{"compound": "A15 Mo₃Ga", "method": "PET-OMat-S (machine-learned potential)", "volume [Å³/atom]": 15, "lab value": "volume = 15.05 Å³/atom (35 K, diffraction)"}
{"compound": "Ge₂NCl", "system": "2D slab, ε_biax = +1% in plane", "method": "DFT (LDA)", "electron affinity χ [eV]": 4.3}
{"compound": "Ir₃Co₅Si₈", "space_group": "Cm", "method": "DFT (PBE)", "⟨d⟩ from the Ir site to its 10 NNs [Å]": 2.611}
{"compound": "TaVSe₅", "space_group": "I4mm", "method": "DFT (PBE)", "magnetic moment [μB/atom]": 0.1}
{"compound": "NiAg₂Cu₄", "space_group": "I4mm", "system": "ε_biax = -1.5% in the (001) plane", "method": "EAM (force field)", "energy relative to the unstrained structure [meV per atom]": 0.930, "half-trace of the in-plane stress tensor (compression negative) [GPa]": -0.789}
{"compound": "hexagonal tungstia", "space_group": "P6/mmm", "method": "BLYP", "G_VRH [GPa]": 108.6, "Hill-averaged Young's modulus [GPa]": 268.9, "stiffness matrix element C11 [GPa]": 362.5, "stiffness matrix element C12 [GPa]": 81.75, "stiffness matrix element C13 [GPa]": 32.16}
{"compound": "In₅GaAlN₇", "space_group": "R3m", "method": "DFT (r2SCAN)", "remark": "doubtful: the gap is so narrow that the bands may be inverted", "conduction-band effective mass [mₑ]": 0.04}
{"compound": "magnesium orthogermanate", "space_group": "P-3m1", "method": "DFT (PBEsol)", "lowest optical phonon frequency at Γ (imaginary shown as negative) [cm⁻¹]": 121.3}
{"compound": "CdZn₂S₃", "space_group": "P3m1", "method": "DFT (PBEsol)", "stiffness matrix element C33 [GPa]": 132.2, "stiffness matrix element C44 [GPa]": 22.54, "Poisson's ratio (Hill)": 0.334, "longitudinal sound velocity vl (polycrystalline) [km/s]": 4.871, "transverse wave speed cT in a polycrystalline solid [km/s]": 2.430, "ΘD (elastic) [K]": 294.5}
{"compound": "ordered Hf₀.₂₅Zr₀.₇₅O₂", "space_group": "C222", "system": "ε_biax = +2.25% in the (001) plane", "method": "MACE-MPA-0 (machine-learned potential)", "energy relative to the unstrained structure [meV per atom]": 7.971, "half-trace of the in-plane stress tensor (compression negative) [GPa]": 3.791}
{"compound": "defect chalcopyrite cadmium indium telluride", "method": "DFT (PBEsol)", "harmonic average of the effective mass of holes over crystal directions [mₑ]": 0.166}
{"compound": "carborundum", "space_group": "P3m1", "method": "DFT (PBEsol)", "cell parameter a [Å]": 3.078, "c-axis lattice parameter [Å]": 12.59, "ρ_calc [g/cm^3]": 3.222, "mean nearest-neighbour (NN) spacing [Å]": 1.885, "minimum distance from C to its nearest neighbors [Å]": 1.884, "largest C–ligand distance in the first coordination shell [Å]": 1.893, "lab value": "SiC (phase not stated): density = 3.211 g/cm³ (black abrasive grain, 98.7% SiC)"}
{"compound": "Rb₄CaNi₃F₁₂", "space_group": "R-3m", "method": "DFT (r2SCAN)", "maximum atom-resolved spin moment [Bohr magnetons]": 1.760}
{"compound": "ordered Zn₀.₅Hg₀.₅Te", "space_group": "P3m1", "method": "Stillinger-Weber (force field)", "volume [Å³/atom]": 31}
{"compound": "Ba₂Cu₂CrO₅", "space_group": "Immm", "method": "PBE+U", "volume [Å³/atom]": 15}
{"compound": "TiMoSe₂Te₂", "space_group": "Pm", "system": "under 0.5 GPa", "method": "r2SCAN+rVV10", "theoretical energy band gap [eV]": 0.0}
{"compound": "AlB2-type calcium disilicide", "method": "DFT (PBEsol)", "remark": "doubtful: the cell is unstable against strain in DFT", "stiffness matrix element C11 [GPa]": 84.39, "stiffness matrix element C12 [GPa]": 98.30, "stiffness matrix element C13 [GPa]": 30.46, "stiffness matrix element C33 [GPa]": 81.22, "stiffness matrix element C44 [GPa]": 45.29}
{"compound": "tetragonal strontium zirconium trioxide", "method": "rigid-ion Morse (force field)", "volume [Å³/atom]": 14, "lab value": "SrZrO3 (Pnma): volume = 13.79 Å³/atom (diffraction)"}
{"compound": "Ta₆CAsN₄", "space_group": "Pm", "system": "ε_[100] = +2%, uniaxial", "method": "MACE-MPA-0 (machine-learned potential)", "energy relative to the unstrained structure [meV per atom]": 1.632, "applied uniaxial stress (σ > 0 for tension) [GPa]": 2.020}
{"compound": "ScAl3N4", "space_group": "Cm", "system": "+1% biaxial strain in the (100) plane", "method": "PET-OMat-S (machine-learned potential)", "energy relative to the unstrained structure [meV per atom]": 2.324, "half-trace of the in-plane stress tensor (compression negative) [GPa]": 3.092}
{"compound": "ZrNbO₄", "space_group": "P4/mmm", "method": "DFT (LDA)", "average DOS within approximately ±0.2 eV of the Fermi level [states/eV per atom]": 0.744}
{"compound": "NaTi₃Se₆", "space_group": "P-3m1", "method": "DFT (LDA)", "volume [Å³/atom]": 20}
{"compound": "Au4PbSnP4", "space_group": "Amm2", "system": "-0.75% biaxial strain in the (001) plane", "method": "MACE-MPA-0 (machine-learned potential)", "volume [Å³/atom]": 21}
{"compound": "rock-salt yttrium(III) nitride", "space_group": "Fm-3m", "system": "ε_biax = +0.8% in the (001) plane", "method": "SCAN", "energy relative to the unstrained structure [meV per atom]": 2.654, "half-trace of the in-plane stress tensor (compression negative) [GPa]": 2.916}
{"compound": "FeNi₃B₄", "space_group": "Cm", "method": "DFT (PBE)", "magnetic moment [μB/atom]": 0.1}
{"compound": "ordered Ga₀.₆Al₀.₄P₀.₈As₀.₂", "space_group": "Cm", "system": "ε_[001] = +1%, uniaxial", "method": "DFT (PBEsol)", "remark": "doubtful", "conduction-band effective mass [mₑ]": 0.35}
{"compound": "CsBa2AsBr2", "space_group": "P-6m2", "method": "DFT (PBEsol)", "stiffness matrix element C33 [GPa]": 42.24, "stiffness matrix element C44 [GPa]": 11.97}
{"compound": "TiAsCl", "space_group": "P3m1", "method": "PBE+D3(BJ)", "bulk elastic modulus [GPa]": 35}
{"compound": "bismuth antimonide", "space_group": "F-43m", "method": "DFT (LDA)", "volume [Å³/atom]": 42}
{"compound": "ordered Ge₀.₅Si₀.₅O₂", "space_group": "P-42₁m", "method": "SevenNet-0 (machine-learned potential)", "volume [Å³/atom]": 9}
{"compound": "TlGaSeTe", "space_group": "Fmmm", "system": "ε_[100] = -0.8%, uniaxial", "method": "PET-OMAD-S (machine-learned potential)", "volume [Å³/atom]": 28}
{"compound": "plumbous oxide", "system": "2D slab", "method": "DFT (PBEsol)", "ionization energy [eV]": 4.7}